HSE06 gives CuAg3Si2Se6 [P1, no. 1] (at 6 GPa) a computed Eg (direct) of 1.416 eV.

r2SCAN+D4 predicts that Xe (xenon) [Im-3m, no. 229] (at 0.5 GPa) has a computed Eg (direct) of 6.935 eV. As measured, Xe (Fm-3m) at ambient pressure has a band gap of 9.3 eV (exciton series limit in absorption and reflection).

HSE06+D3 gives CO2 [P42/mnm] a computed Eg (direct) of 8.735 eV.

RS-DDH gives CH8N4O4Te [P-1, no. 2] (under biaxial strain of +2% in the (100) plane, other dimensions fixed) a computed Eg (direct) of 6.378 eV.